tetragonal CHN (space group I4mm) by HSE06+D3 (remark: without LO-TO splitting) -> ω_max(Γ) 3207 cm-1
orthorhombic ThTeF2 (space group Pmmn), -1.6% uniaxial strain parallel to [001] by PET-OMat-S (machine-learned potential) (remark: without LO-TO splitting) -> ω_max(Γ) 367 cm-1
hexagonal TiBiTe2 (space group P-6m2) by DFT-HSE06 (remark: without LO-TO splitting) -> ω_max(Γ) 310 cm-1
ScNi2P2 (space group P-3m1) by PET-OMAD-S (machine-learned potential) (remark: without LO-TO splitting) -> ω_max(Γ) 388 cm-1
rhombohedral Pb3CdS2Se2 (space group R3m), +3.6% shear deformation between [11-20] and [1-100] by DFT (LDA) (remark: without LO-TO splitting) -> ω_max(Γ) 235 cm-1
MgAg2Cu (space group I4/mmm), +2.4% biaxial strain in the (110) plane by DFT-HSE06 (remark: without LO-TO splitting) -> ω_max(Γ) 234 cm-1
Ga3AlSb4 (space group Amm2), +1.2% uniaxial strain along [001] by SOGGA (remark: without LO-TO splitting) -> ω_max(Γ) 325 cm-1
orthorhombic NbCoMo4 (space group Cmm2), (001) plane strained biaxially by +1.6% by PET-MAD-S 1.6 (machine-learned potential) (remark: without LO-TO splitting) -> ω_max(Γ) 225 cm-1
Mo4W5 (space group P-3m1) by CHGNet 0.3.0 (machine-learned potential) (remark: without LO-TO splitting) -> ω_max(Γ) 147 cm-1
tetragonal TiIn3 (space group I4/mmm) by DFT-PBEsol (remark: without LO-TO splitting) -> ω_max(Γ) 196 cm-1
cubic perovskite CsMgCl3, under an applied pressure of 2 GPa by DFT-PBEsol (remark: without LO-TO splitting) -> ω_max(Γ) 287 cm-1
rhombohedral GeBi2Te4 (space group R-3m), -0.5% uniaxial strain parallel to [0001] by GFN1-xTB (tight binding) (remark: without LO-TO splitting) -> ω_max(Γ) 180 cm-1; vs observed: unstrained GeBi2Te4 (R-3m): highest zone-centre phonon 159.8 cm⁻¹ (single crystal, 4 K, Raman scattering)
cubic Sc6TaSbO2 (space group Fm-3m) by HSE12s (remark: without LO-TO splitting) -> ω_max(Γ) 410 cm-1
Rh2ZnAl (space group Fm-3m), +2% uniaxial strain along [001] by HISS (remark: without LO-TO splitting) -> ω_max(Γ) 304 cm-1
tetragonal Ta3Pd2 (space group I4/mmm) by DFT-PBEsol (remark: without LO-TO splitting) -> ω_max(Γ) 189 cm-1
V6PtIn (space group Pm-3) by DFT-PBEsol (remark: without LO-TO splitting) -> ω_max(Γ) 301 cm-1